{"formula": "Ba2CaC3N6", "sg": "C2/m", "xc": "PBEsol", "formation energy [eV/atom]": -0.89}
{"formula": "LuInOS", "sg": "Cmme", "xc": "r²SCAN+D3(BJ)", "density of states within about 0.2 eV of the Fermi level [states/eV per atom]": 0.234}
{"formula": "KNaAg2C4N4", "sg": "P2/m", "case": "at 6 GPa", "xc": "AM05", "theoretical band gap [eV]": 2.13}
{"formula": "BaHfAs2O8", "sg": "C2/m", "case": "on the lattice of BaHfP2O8", "xc": "r2SCAN", "lowest optical phonon at the zone centre (negative if imaginary) [cm⁻¹]": -56.23, "mean electronic relative permittivity": 3.111, "long-wavelength refractive index (mean over directions)": 1.764}
{"formula": "rubidium sodium cerium sulfide (RbNa2Ce3S6)", "sg": "C2/m", "xc": "PBEsol", "net magnetic moment [μB/atom]": 0.25}
{"formula": "francium cesium sodium hydride (Fr2Cs3NaH6)", "sg": "Cm", "xc": "HSE06", "lowest optical phonon at the zone centre (negative if imaginary) [cm⁻¹]": -123.4}
{"formula": "Y2SeS2", "sg": "C2/c", "xc": "PBEsol", "formation energy [eV/atom]": -2.05}
{"formula": "ordered Mg0.5Zn0.5O", "sg": "P4/nmm", "case": "+1.5% uniaxial strain along [100]", "xc": "LDA", "theoretical smallest direct gap [eV]": 2.962, "measured": "Mg0.5Zn0.5O (alloy, P63mc): band gap 4.5 eV (film)"}